Experiment gives FeWO4 (P2/c) an ordered moment of 4.75 μB (for Fe, 30 K, neutron powder diffraction). We ran HSE06 on wolframite-type iron tungstate and found that its largest site-resolved magnetic moment is 3.47 Bohr magnetons, its volume magnetization μ0M is 0.00 T and its E(lowest non-FM order) − E(FM) is -5 meV per magnetic atom. When the (11-23) surface of Co2SbSe in P-6m2 is calculated with r2SCAN+rVV10, the workfunction is 4.71 eV. We ran r2SCAN on Hf7IrPd16Sn8 in Fm-3m and found that its net spin moment is 0.00 μB per atom. When Sc6TcPd5 in Cmmm is calculated with r2SCAN, the net spin moment is 0.00 μB per atom.